DFT results

Crystal; Symmetry; Case; Functional; Remark; Atomic volume [Å^3/atom]; experimental value
trigonal N2 Pb1 Si1; P3m1; -; optB88-vdW; -; 15.7; -
trigonal Fe5 Pt1; P-3m1; -; DFT (PBEsol); -; 12.3; -
monoclinic Ga1 In2 N4 Sc1; Cm; -; PET-OMAD-S (machine-learned potential); -; 11.5; -
tetragonal As2 Co1 Mn1 Na2; P-4m2; under biaxial strain of -0.8% in the (110) plane; DFT (PBEsol); doubtful; 17.4; -
rhombohedral Al3 As3 In2 P2; R3m; at a pressure of 2 GPa; DFT (PBEsol); -; 23.2; -
rhombohedral Au4 Bi1 In1; R3; under biaxial strain of -1.5% in the (0001) plane; DFT (PBEsol); -; 20.1; -
monoclinic Ba1 O6 Sr1 Ti2; Cm; under biaxial strain of +3% in the (001) plane; rigid-ion Morse (force field); doubtful; 12.8; -
Fe2PtNi5; Cmmm; -; EAM (force field); -; 11.3; -
orthorhombic S5 Ta2; Cmmm; at a pressure of 3 GPa; r2SCAN meta-GGA; -; 23.6; -
tetragonal Pb1 S1 Se1 Sn1; P4/mmm; -; DFT (PBEsol); -; 26.2; -
orthorhombic BaCl2; -; -; PBE+D3(BJ); -; 29.0; volume = 29.24 Å³/atom (diffraction)
trigonal Sb2 Si1 Zn1; P3m1; +3.6% strain applied along the [0001] axis; SevenNet-0 (machine-learned potential); -; 28.8; -
Y2InAl2N5; R3m; -; r2SCAN meta-GGA; -; 11.7; -
tetragonal Ba1 Hf1 O6 Sr1 Ti1; I-4; -; SevenNet-l3i5 (machine-learned potential); -; 13.6; -
CoRuNi2Ge4; Pm; -; MACE-MPA-0 (machine-learned potential); -; 14.0; -
orthorhombic Fe1 Ni3; Pmmn; -; DFT (PBE); -; 11.1; Fe1 Ni3 (Pm-3m): volume = 11.14 Å³/atom (diffraction)
cubic Ag1 Se1; F-43m; -; SevenNet-0 (machine-learned potential); -; 26.7; -
tetragonal Pb1 Si1; I-4m2; -; PET-OMat-S (machine-learned potential); -; 24.5; -
body-centered tetragonal ZnO; -; +1% strain applied along the [001] axis; RPBE; -; 13.5; unstrained ZnO (P63mc): volume = 11.90 Å³/atom (293 K, diffraction)
hexagonal Mn1 Te1; P63/mmc; -; MACE-MPA-0 (machine-learned potential); -; 23.9; volume = 25.25 Å³/atom (diffraction)
trigonal N2 Si1 Zn1; P3m1; under biaxial strain of +1.5% in the (0001) plane; LAK; -; 11.0; -
orthorhombic B4 Mo1 Ta1; Pmmm; -; DFT (PBEsol); -; 8.9; -
orthorhombic Br1 S1 Sb1; Pnma; -; PET-OMAD-S+D3(BJ) (machine-learned potential); -; 24.0; volume = 26.18 Å³/atom (diffraction)
LiZnAuSn; F-43m; at 1.5 GPa; DFT (PBEsol); -; 16.9; -